{"compound": "KTiAs", "space_group": "P4/nmm", "method": "r2SCAN+rVV10", "formation energy per atom [eV/atom]": -0.70}
{"compound": "NbBeSi", "space_group": "P63/mmc", "method": "r2SCAN", "net magnetization [Bohr magnetons per atom]": 0.00}
{"compound": "Y4Ta20Bi4Sb7O4", "space_group": "C2/m", "method": "r2SCAN+rVV10", "formation energy per atom [eV/atom]": -0.79}
{"compound": "Pt16Sn16S15", "space_group": "R3", "system": "temperature: 600, grain: 50", "method": "r2SCAN", "maximum directional lattice thermal conductivity at 600 K from the Boltzmann transport equation with r2SCAN [W/(m·K)]": 2.98, "isotope-pure κph at T = 600 K, averaged over directions (BTE, r2SCAN) [W/(m·K)]": 2.59, "four-phonon scattering rate of heat-carrying phonons normalized to their total rate at 600 K (Boltzmann equation, r2SCAN functional) [%]": 6.1, "phonon mean free path at which the normalized cumulative κL reaches 0.5 (BTE with r2SCAN, T = 600 K) [nm]": 82.8, "r2SCAN-BTE κl ∥ a at 600 K [W/(m·K)]": 2.37, "BTE-calculated b-direction phonon thermal conductivity κph at 600 K in r2SCAN [W/(m·K)]": 2.37}
{"compound": "Li2YScC2", "space_group": "R3m", "method": "r2SCAN", "net magnetization [Bohr magnetons per atom]": 0.00}
{"compound": "ZnTiMoO6", "space_group": "Pbcn", "method": "evGW0", "computed bandgap [eV]": 4.26}
{"compound": "(01-1) Ga3OCl5 surface", "space_group": "P-1", "method": "r2SCAN", "surface energy per unit area [J/m²]": 0.07}
{"compound": "Pb3Mn2V2SiO12", "space_group": "I41/acd", "method": "r2SCAN+U", "K0 [GPa]": 110}
{"compound": "γ′-vanadium(V) oxide", "space_group": "Pnma", "method": "r2SCAN+rVV10", "cell volume per atom [Å^3/atom]": 13.1, "experiment": "V2O5 (Pmmn): volume = 12.65 Å³/atom (diffraction)"}
{"compound": "TiSe (titanium monoselenide)", "space_group": "P-6m2", "system": "(21-31) facet", "method": "r2SCAN+D4", "surface energy per unit area [J/m²]": 1.25}
{"compound": "CuAl2SbTe2", "space_group": "I-4m2", "system": "temperature: 300", "method": "Boltzmann equation in PET-MAD, on a structure that the potential relaxed and DFT didn't", "coherence fraction κC/κL at 300 K (MLIP, BTE) [%]": 0.35, "fraction of the scattering of heat-carrying phonons arising from four-phonon (4ph) processes at 300 K in a Boltzmann transport calculation with a machine learning interatomic potential (MLIP) [%]": 18.4, "κ-weighted median phonon MFP (MLIP, BTE, 300 K) [nm]": 170.9, "MLIP lattice thermal conductivity in the a direction at 300 K from the phonon BTE [W/(m·K)]": 16.90, "bb component of the lattice thermal conductivity tensor at 300 K (BTE with MLIP force constants) [W/(m·K)]": 16.90, "lattice thermal conductivity along the c axis at 300 K (BTE, MLIP) [W/(m·K)]": 11.21}
{"compound": "Sc3Re2GeB2", "space_group": "I4cm", "method": "r2SCAN", "formation energy per atom [eV/atom]": -0.42}
{"compound": "tetragonal β-bismuth(III) oxide", "method": "r2SCAN", "ρ_calc [g cm⁻³]": 8.91, "formation energy with respect to competing phases [meV atom⁻¹]": 8, "cohesive energy [eV/atom]": 3.89, "experiment": "density = 9.14 g/cm³ (β, tetragonal); Bi2O3 (monoclinic, P21/c): cohesive energy = 3.573 eV per atom (0 K)"}
{"compound": "Cd2AuGaTe4", "space_group": "I-4", "system": "temperature: 600, bands: hse06, carriers: holes, doping: 19", "method": "strained cells' stresses (r2SCAN+rVV10)", "longitudinal elastic constant supplied to AMSET [GPa]": 70}
{"compound": "Ag3HgVO4", "space_group": "P1", "method": "r2SCAN", "formation energy per atom [eV/atom]": -1.18}
{"compound": "K2NaSbSeS3", "space_group": "Pnma", "method": "r2SCAN+rVV10", "remark": "without LO-TO splitting", "ω_max(Γ) [cm⁻¹]": 393}